Simulation summary

r2SCAN+rVV10 run on trigonal Ti3SBr7 (P3m1, #156) finished: max. atomic moment = 0.77 μ_B, volume magnetization μ_0M = 0.13 T, ferromagnetic stabilization energy relative to the lowest competing magnetic order = 2 meV per magnetic atom
r2SCAN+U+rVV10 run on rhombohedral TiVO3 (R3c, #161) finished: max. atomic moment = 1.94 μ_B, volume magnetization μ_0M = 0.00 T, ferromagnetic stabilization energy relative to the lowest competing magnetic order = -64 meV per magnetic atom
r2SCAN meta-GGA run on tetragonal Zr4CoP (I422, #97) finished: max. atomic moment = 1.31 μ_B, volume magnetization μ_0M = 0.00 T, absolute spin polarisation at the Fermi level = 0.0 %, ferromagnetic stabilization energy relative to the lowest competing magnetic order = -109.5 meV per magnetic atom
DFT (PBE) run on hexagonal GdPtSb (P-62m, #189) finished: max. atomic moment = 6.93 μ_B, volume magnetization μ_0M = 1.19 T, absolute spin polarisation at the Fermi level = 19 %, ferromagnetic stabilization energy relative to the lowest competing magnetic order = 0.0 meV per magnetic atom
r2SCAN+rVV10 run on Cr2GaN (P63/mmc) finished: max. atomic moment = 2.17 μ_B, volume magnetization μ_0M = 0.00 T, absolute spin polarisation at the Fermi level = 0.0 %, ferromagnetic stabilization energy relative to the lowest competing magnetic order = -159 meV per magnetic atom; vs lab value: ordered moment 1.56 μB (for Cr, 6 K, neutron powder diffraction)
r2SCAN+U run on monoclinic AgMoO2F4 (C2/m, #12) finished: max. atomic moment = 0.61 μ_B, volume magnetization μ_0M = 0.10 T
r2SCAN+rVV10 run on rhombohedral ScCr2VS6 (R-3, #148) finished: max. atomic moment = 2.76 μ_B, volume magnetization μ_0M = 0.51 T, ferromagnetic stabilization energy relative to the lowest competing magnetic order = 8 meV per magnetic atom
r2SCAN meta-GGA run on cubic Ba2WMoO6 (Fm-3m, #225) finished: max. atomic moment = 1.33 μ_B, volume magnetization μ_0M = 0.17 T, absolute spin polarisation at the Fermi level = 100 %, ferromagnetic stabilization energy relative to the lowest competing magnetic order = 99 meV per magnetic atom
r2SCAN+U run on LiNi3FeO5 (Cm) finished: max. atomic moment = 3.92 μ_B, volume magnetization μ_0M = 0.00 T, ferromagnetic stabilization energy relative to the lowest competing magnetic order = -91.5 meV per magnetic atom
r2SCAN+U run on cubic Ba2NiUO6 (Fm-3m, #225) (remark: the magnetic order is undecided) finished: max. atomic moment = 1.69 μ_B, volume magnetization μ_0M = 0.16 T, ferromagnetic stabilization energy relative to the lowest competing magnetic order = 0.0 meV per magnetic atom
r2SCAN meta-GGA run on RbLaTc2O6 (Fm-3m) finished: max. atomic moment = 1.43 μ_B, volume magnetization μ_0M = 0.00 T, ferromagnetic stabilization energy relative to the lowest competing magnetic order = -426 meV per magnetic atom
r2SCAN meta-GGA run on T′-phase La2CuO4 finished: max. atomic moment = 0.48 μ_B, volume magnetization μ_0M = 0.00 T, ferromagnetic stabilization energy relative to the lowest competing magnetic order = -41 meV per magnetic atom; vs lab value: La2CuO4 (Cmce): ordered moment 0.6 μB (for Cu, neutron diffraction)
r2SCAN meta-GGA run on filled skutterudite CaFe4Sb12 finished: max. atomic moment = 1.45 μ_B, volume magnetization μ_0M = 0.00 T, absolute spin polarisation at the Fermi level = 0.0 %, ferromagnetic stabilization energy relative to the lowest competing magnetic order = -46 meV per magnetic atom
r2SCAN meta-GGA run on TlFeSe2 (F222) finished: max. atomic moment = 3.37 μ_B, volume magnetization μ_0M = 0.00 T, ferromagnetic stabilization energy relative to the lowest competing magnetic order = -417 meV per magnetic atom; vs lab value: TlFeSe2 (C2/m): ordered moment 2.1 μB (for Fe, moment perpendicular to chain)
DFT (PBE) run on tetragonal Eu3Ge2 (P4/mbm, #127) finished: max. atomic moment = 6.83 μ_B, volume magnetization μ_0M = 1.74 T, absolute spin polarisation at the Fermi level = 63 %, ferromagnetic stabilization energy relative to the lowest competing magnetic order = 11 meV per magnetic atom
r2SCAN+U run on rhombohedral ZnNiCo3O8 (R3m, #160) (remark: the magnetic order is undecided) finished: max. atomic moment = 0.36 μ_B, volume magnetization μ_0M = 0.09 T, ferromagnetic stabilization energy relative to the lowest competing magnetic order = 0.0 meV per magnetic atom
r2SCAN+U run on orthorhombic BaFeO2 (Cmcm, #63) finished: max. atomic moment = 3.34 μ_B, volume magnetization μ_0M = 0.00 T, ferromagnetic stabilization energy relative to the lowest competing magnetic order = -65 meV per magnetic atom
r2SCAN meta-GGA run on orthorhombic Mg2Ti3NbSn2 (Pmm2, #25) finished: max. atomic moment = 0.28 μ_B, volume magnetization μ_0M = 0.04 T, absolute spin polarisation at the Fermi level = 5 %, ferromagnetic stabilization energy relative to the lowest competing magnetic order = 4 meV per magnetic atom
r2SCAN+rVV10 run on trigonal RuTcCl6 (P-31m, #162) finished: max. atomic moment = 1.78 μ_B, volume magnetization μ_0M = 0.00 T, ferromagnetic stabilization energy relative to the lowest competing magnetic order = -121 meV per magnetic atom
r2SCAN+rVV10 run on triclinic TaNbMoSe6 (P1, #1) (remark: the magnetic order is undecided) finished: max. atomic moment = 0.16 μ_B, volume magnetization μ_0M = 0.03 T, absolute spin polarisation at the Fermi level = 18 %
r2SCAN meta-GGA run on monoclinic NiFe2VO6 (Pc, #7) finished: max. atomic moment = 3.70 μ_B, ferromagnetic stabilization energy relative to the lowest competing magnetic order = -112 meV per magnetic atom
r2SCAN+U run on monoclinic Tl2MoBr6 (C2/m, #12) finished: max. atomic moment = 1.61 μ_B, volume magnetization μ_0M = 0.00 T, ferromagnetic stabilization energy relative to the lowest competing magnetic order = -2 meV per magnetic atom
r2SCAN meta-GGA run on tetragonal U3Sb2N3 (P4/nmm, #129) (remark: the magnetic order is undecided) finished: max. atomic moment = 1.51 μ_B, volume magnetization μ_0M = 0.37 T, absolute spin polarisation at the Fermi level = 92 %, ferromagnetic stabilization energy relative to the lowest competing magnetic order = 1 meV per magnetic atom
r2SCAN meta-GGA run on orthorhombic GdNiAl4 (Cmcm, #63) finished: max. atomic moment = 7.12 μ_B, absolute spin polarisation at the Fermi level = 0.0 %